{"formula": "Zr₄Sc₈Cs₃O₈N₈", "sg": "P321, No. 150", "xc": "r2SCAN+rVV10", "atomic volume [Å3/atom]": 14.1}
{"formula": "ZrHf₂N₄", "sg": "I4̄2d, No. 122", "xc": "r²SCAN", "shear modulus G [GPa]": 115, "elastic modulus (E) [GPa]": 290}
{"formula": "In₃CdSbTe₄", "sg": "Pa3̄, No. 205", "xc": "HSE06", "calculated direct band gap [eV]": 1.19}
{"formula": "BeSO₄", "sg": "R3̄, No. 148", "xc": "HSE06", "calculated VBM–CBM gap [eV]": 8.87}
{"formula": "NiMg₂O₄", "sg": "P4₁22, No. 91", "xc": "r²SCAN", "shear modulus G [GPa]": 74, "elastic modulus (E) [GPa]": 194}
{"formula": "LaKTe₂", "sg": "R3̄m, No. 166", "xc": "G0W0 from r2SCAN", "calculated QP gap at the G0W0 level [eV]": 2.67}
{"formula": "HfCoAuZn", "sg": "I-4m2", "xc": "r²SCAN", "magnetic moment per atom [μB per atom]": 0.00}
{"formula": "tetragonal InTlTe₂", "xc": "r2SCAN+rVV10", "atomic volume [Å3/atom]": 32.8, "experiment": "volume = 32.38 Å³/atom (diffraction)"}
{"formula": "BiY₃S₆", "sg": "C2/m, No. 12", "xc": "HSE06", "calculated VBM–CBM gap [eV]": 2.51}
{"formula": "CdAg₂GeS₄", "sg": "Pna2₁, No. 33", "xc": "NEVPT2", "ligand-field excitation energy to the ⁴T_1(F) state of cobalt(II) [eV]": 0.82, "Co²⁺ ⁴T_1(P) band position [eV]": 2.35}
{"formula": "LiNd₃CuHfS₄O₂₈Te₄", "sg": "P1, No. 1", "xc": "HSE06", "ΔH_f [eV per atom]": -1.93}
{"formula": "CoNaSi", "sg": "P4/nmm, No. 129", "xc": "r²SCAN", "atomic volume [Å3/atom]": 17.0}
{"formula": "Ni5OF8", "sg": "P-1", "xc": "r2SCANh", "ΔH_f [eV per atom]": -2.32}
{"formula": "ordered Cs₀.₇₅K₀.₂₅Au", "sg": "P4/mmm, No. 123", "xc": "r2SCAN+rVV10", "shear modulus G [GPa]": 10, "elastic modulus (E) [GPa]": 25}
{"formula": "PdMn₃Ge₄", "sg": "R3, No. 146", "xc": "r²SCAN", "atomic volume [Å3/atom]": 14.8}
{"formula": "BiMgCs", "sg": "P6₃/mmc, No. 194", "xc": "r²SCAN", "atomic volume [Å3/atom]": 43.5}
{"formula": "HgAg₂SiTe₃Se", "sg": "Cm, No. 8", "case": "Hᵢ", "xc": "the study of a defect (r2SCAN+rVV10, against HSE06's band edges)", "E_f(defect) at E_F = (E_V + E_C)/2 for the most favorable chemical potentials [eV]": 1.41}
{"formula": "ilmenite SnMgO₃", "case": "(101̄4) face", "xc": "r²SCAN", "surface energy σ [J m⁻²]": 1.31}
{"formula": "SnHfRh₂", "sg": "I4/mmm, No. 139", "case": "(112) face", "xc": "r²SCAN", "work function φ [eV]": 4.15}
{"formula": "PtTa₂Se₇", "sg": "C2/m, No. 12", "xc": "r2SCAN+rVV10", "ΔH_f [eV per atom]": -0.72}
{"formula": "Ti₈K₃Sb₆Te₄", "sg": "R3̄m, No. 166", "case": "(0001) face", "xc": "r2SCAN+rVV10", "work function φ [eV]": 2.98}
{"formula": "Al₄NiBeO₈", "sg": "Cmc2₁, No. 36", "case": "(010) face", "xc": "r2SCAN+U", "surface energy σ [J m⁻²]": 1.78}
{"formula": "TiSc₃C₂", "sg": "R3̄m, No. 166", "case": "dilute limit of O doping", "xc": "r²SCAN", "enthalpy of solution of O substituting for C [eV]": -7.03, "enthalpy of solution of O substituting for C at the solubility limit [eV]": -0.19, "O_C defect relaxation volume ΔV_rel [Å^3]": -6.5}
{"formula": "Cu₃AgO₄", "sg": "Cmmm, No. 65", "xc": "r²SCAN", "atomic volume [Å3/atom]": 11.7}